Computed values

## 1T-vanadium(IV) selenide in P-3m1, -0.8% biaxial strain in the (0001) plane
r2SCAN+D3(BJ) results
calculated VBM–CBM gap: 0.00 eV

## Lu2Te3 (lutetium sesquitelluride) in P21/m
HSE results
average distance from Te to its 3 nearest neighbors: 3.008 Å

## MgRh2Si in P4/mmm
MACE-MPA-0 (machine-learned potential) results
bulk modulus B0: 159 GPa

## MgTe (magnesium telluride) in R3m, -1% biaxial strain in the (0001) plane
r²SCAN results
calculated VBM–CBM gap: 3.15 eV
expt.: unstrained MgTe (phase not stated): band gap = 3.5 eV (approximate)

## TiAuGa in F-43m
MACE-MPA-0 (machine-learned potential) results
remark: without LO-TO splitting
highest phonon wavenumber at q = 0 (without LO–TO splitting): 174 cm^-1

## Ca4PCl5 in C2/m, -2% uniaxial strain along [100]
r²SCAN results
strain energy per atom: 2.478 meV per atom
uniaxial stress σ (positive in tension): -1.473 GPa

## Ni3AgAu2In6 in R-3, +1.5% biaxial strain in the (0001) plane
PET-MAD-S 1.6 (machine-learned potential) results
lowest ω_opt(Γ) (< 0 if imaginary): 54.81 cm^-1

## SnHg3Se2Te2 in Fmm2
LDA results
bulk modulus B0: 58 GPa

## NbCoPd in Imm2
PET-OMat-S (machine-learned potential) results
remark: doubtful: the cell and its end members may not have kept one structure
alloy formation enthalpy from the Immm parent compounds NbPd2 and NbCo2: 42.30 meV per atom

## δ′-niobium(III) nitride, +1.6% uniaxial strain along [0001]
r2SCAN+rVV10 results
atomic volume: 10.7 Å^3/atom
expt.: unstrained NbN (P63/mmc): volume = 10.55 Å³/atom (diffraction)

## ZrNi5As in P4/mmm, on the lattice of ZrPd5As
r2SCAN+rVV10 results
calculated VBM–CBM gap: 0.00 eV

## BaAl2AgSi in I4mm
GGA-PBEsol results
bulk modulus B0: 67 GPa

## NaInO2 (sodium indate) in P63/mmc, on the lattice of NaYO2
GGA-PBEsol results
calculated VBM–CBM gap: 1.37 eV
expt.: unstrained NaInO2 (rhombohedral delafossite, R-3m): band gap = 3.9 eV (powder, diffuse reflectance spectroscopy)

## CsBiS2 in R3m
evGW0@r2SCAN results
calculated minimum vertical band gap: 2.527 eV
expt.: CsBiS2 (β, CsSbS2 type, P21/c): band gap = 1.43 eV

## BaP4 in P21/c
PET-OMAD-S (machine-learned potential) results
remark: doubtful: it relaxed to a cell whose proportions differ from the given one's by over 8%
atomic volume: 26.5 Å^3/atom

## FeAl (iron monoaluminide) in Imma, +1% biaxial strain in the (001) plane
HSE results
remark: doubtful: it relaxed to a cell whose proportions differ from the given one's by over 8%
DOS within ~0.2 eV of EF: 0.301 states/eV per atom
electron spin polarization in an energy window around EF: -47.18 %
maximum local spin moment: 2.867 μ_B
strain energy per atom: 1.871 meV per atom
mean in-plane stress (negative in compression): 2.022 GPa
expt.: unstrained FeAl (Pm-3m): ordered moment = 0 μB (for Fe)